orthorhombic Ba2CdF6 [#71] by DFT-r2SCAN => minimum optical phonon frequency ω_min at the Γ point (imaginary modes negative) 53.21 cm⁻¹, mean clamped-ion dielectric constant 2.401, polarization-averaged long-wavelength refractive index 1.550
trigonal Al2PAs [#156] by PET-OMat-S (machine-learned potential) => minimum optical phonon frequency ω_min at the Γ point (imaginary modes negative) 48.82 cm⁻¹
tetragonal InGa4P2Sb3 [#119], lattice fixed to that of InGa4P2As3 by DFT-HSE06 (remark: doubtful: a control may not isolate what it is meant to, or may not be quite as described) => computed direct gap Eg,dir 0.965 eV
In2Ga2PAs3 [P3m1], at 4 GPa by DFT-PBEsol => V/N 23 Å³ per atom
Rb4Se3S [P3m1] by DFT (LDA) => harmonic mean of the directional hole effective masses 0.763 mₑ, VRH shear modulus G 9.21 GPa, Hill-averaged Young's modulus 23.66 GPa, elastic constant C11 39.85 GPa, elastic constant C12 23.92 GPa
tetragonal LiFeI4 [#82] by DFT-r2SCAN (remark: not the ground state) => net spin moment 0.8 μ_B/atom
tetragonal Sc4BiSb3Te4 [#107] by PET-OMat-S (machine-learned potential) (remark: without LO-TO splitting) => maximum zone-center phonon frequency (no LO-TO splitting) 218 cm⁻¹
monoclinic La6As3PSe2 [#5] by SevenNet-0 (machine-learned potential) => VRH shear modulus G 26.78 GPa, Hill-averaged Young's modulus 70.77 GPa, maximum phonon frequency at Γ (simulation cell) 218.9 cm⁻¹, ΔH_mix relative to La3As2Se (Immm) and La3P2Se (Immm) -0.285 meV/atom, isotropic Poisson ratio (VRH) 0.321, longitudinal wave velocity of the polycrystalline aggregate 4.126 km/s
cubic LuCu4In [#216], under biaxial strain of +1.2% in the (001) plane by PET-MAD-S 1.6 (machine-learned potential) => E(ε) − E(0) 2.165 meV/atom, mean biaxial stress (tension positive) 1.976 GPa
Bi2O2Se [I4/mmm], +1.5% uniaxial strain along [001] by DFT-r2SCAN => V/N 19 Å³ per atom; vs observed: unstrained Bi2O2Se (I4/mmm): volume = 18.49 Å³/atom (diffraction)
B2AsP [P3m1], 3 + 3 superlattice by DFT-r2SCAN => theoretical density 4.178 g/cm^3, nearest-neighbor distance averaged over all atoms 1.995 angstrom, lattice parameter a 3.297 angstrom, c-axis length 16.15 angstrom, mean separation ⟨d⟩ between phosphorus and its 4 closest neighbors 1.996 angstrom, mean separation ⟨d⟩ between arsenic and its 4 closest neighbors 2.042 angstrom
Na2HgSnSe3S [P1] by DFT-PBEsol => harmonic mean of the directional hole effective masses 0.479 mₑ, VRH shear modulus G 6.24 GPa, Hill-averaged Young's modulus 17.28 GPa, maximum phonon frequency at Γ (simulation cell) 324.9 cm⁻¹, ΔH_mix relative to Na2HgSnSe4 (I-4) and Na2HgSnS4 (I-4) 0.368 meV/atom, isotropic Poisson ratio (VRH) 0.384